Calculated properties

[DFT-r2SCAN] LaCu₃P₂ [C2/m, no. 12]: density of states within about 0.4 eV of the Fermi level = 0.171 states/eV per atom, shear modulus (Hill average) = 35.68 GPa, Young's modulus (Hill average) = 94.24 GPa, Poisson's ratio (Hill average) = 0.321, longitudinal speed of sound in a polycrystal = 4.528 km/s, transverse speed of sound in a polycrystal = 2.326 km/s
[DFT-r2SCAN] KSe [P-62m, no. 189], v(Se)[0] (site 1 of 2), 36-atom simulation cell: mean outward shift of the defect site's first shell of neighbours = -1.053 Å, largest shift of a host atom = 1.053 Å
[DFT-PBEsol] CaYPt₂ [P4/mmm, no. 123]: elastic Debye temperature = 232.5 K
[DFT-PBEsol] SrMg2SnSi [I4mm]: energy of formation = -0.4 eV per atom
[MACE-MPA-0 (machine-learned potential)] Li2Cu2TeO6 [C2/m], neutral Xe interstitial, 33-atom cell, from the pure elements: defect formation energy = 4.5 eV
[r2SCAN+D4] BaSr₂S₃ [P-3m1, no. 164], v(Ba)[0], 24-atom simulation cell (remark: doubtful: the moment doesn't fit the electron count, so bands are partly filled on this k-mesh): net spin moment of the cell = 1.758 μB, largest spin moment on one atom = 0.139 μB
[DFT-PBEsol] NdBi₂O₄I [P4/mmm, no. 123]: volume = 18 Å³ per atom [experimental value: volume 18.84 Å³/atom (diffraction)]
[r2SCAN+D3(BJ)] ordered MoSe₀.₅Te₁.₅ [Pm, no. 6]: lattice constant a = 6.300 Å, lattice constant b = 3.410 Å, lattice constant c = 6.960 Å, density = 7.261 g/cm³, mean distance to the nearest neighbour = 2.641 Å, β of the conventional cell = 90.89 °
[vdW-DF3-opt2] Hf6In2N [P-3m1], (0001) surface, 5.1 Å film: density of states within about 0.2 eV of the Fermi level = 1.056 states/eV per atom
[DFT-PBEsol] Ti4Mo2Ge5 [C2/c], Al substituting for Ge (next to 2 Ge, 4 Mo and 5 Ti), 1 in 20: density of states within about 0.4 eV of the Fermi level = 0.605 states/eV per atom
[DFT-PBEsol] PtS [P4₂/mmc, no. 131], ε_biaxial = +1.5%, strain plane (001): lattice constant a = 3.522 Å, lattice constant c = 5.996 Å [experimental value: unstrained PtS (cooperite, P42/mmc): a = 3.47, c = 6.1 Å]
[optB88-vdW] RhPtSi [F-43m, no. 216], Au(Pt), 1 out of 8 (remark: doubtful: it includes the strain energy of another functional's geometry): substitution energy = 1.0 eV
[DFT-PBEsol] Zr₃Ti₃Ge₂Si [P31m, no. 157]: density of states within about 0.4 eV of the Fermi level = 0.738 states/eV per atom
[r2SCAN+rVV10] wurtzite-derived ZnSiN₂, Au(Si), 1 out of 8: substitution energy = 9.9 eV
[r2SCAN+rVV10] MnNiS4 [C2/m]: mean spacing of the layers = 5.284 Å
[evGW0@r2SCAN] Ir₃RhP₈ [P1, no. 1]: median energy of the optical transitions = 4.862 eV
[PET-OMAD-S+D3(BJ) (machine-learned potential)] ullmannite-type IrBiSe: volume = 20 Å³ per atom
[DFT-PBEsol] alpha-NiS(10-10) surface [P6₃/mmc, no. 194], 5.9 Å slab: density of states within about 0.2 eV of the Fermi level = 0.623 states/eV per atom
[DFT-HSE06] Zr₂Co₂Au(100) surface [P4/mbm, no. 127], 10.4 Å slab: work function = 3.6 eV
[DFT-HSE06] BaSc₂ZrO₆ [Pmn2₁, no. 31], Pb(Ba), 1 out of 4: calculated widest gap near the Fermi level = 4.960 eV, calculated gap between filled and empty levels = 4.960 eV
[BEEF-vdW] 1T-HfTe₂, Pb(Hf), 1 out of 9: substitution energy = 2.6 eV
[HSEsol] Y₂PtAg(110) surface [P4/mmm, no. 123], 9.9 Å slab (remark: doubtful: it includes the strain energy of another functional's geometry): surface energy = 1.1 J/m²
[r2SCAN+rVV10] CoB₂SnO₆ [R-3, no. 148]: largest spin moment on one atom = 2.677 μB
[DFT-r2SCAN] CoPt₂Cu(110) surface [P4/mmm, no. 123], 5.7 Å slab: density of states within about 0.2 eV of the Fermi level = 0.675 states/eV per atom, spin polarisation near the Fermi level = -44.60 %, largest spin moment on one atom = 2.319 μB